Calculated properties

Q: What does r2SCAN give for In2RaPo4 [P4/nbm, tetragonal]?
A: The net magnetization is 0.00 Bohr magnetons per atom.

Task: estimate the r2SCAN+rVV10 result for TaCs2Cl6 [Fm-3m, cubic].
Answer: cell volume per atom 29.6 Å³ per atom
As measured, it has a volume of 30.10 Å³/atom (200 K, diffraction).

Task: estimate the PBE result for AgAlO2 [P63/mmc].
Answer: formation energy -1.94 eV per atom

Q: What does PBE give for Co4ZrLi [F-43m, cubic]?
A: The density is 7.10 g/cm^3, the decomposition energy (negative if stable) is 26 meV atom⁻¹, the cohesive energy is 4.81 eV per atom and the total DOS at the Fermi energy is 1.44 per eV per atom.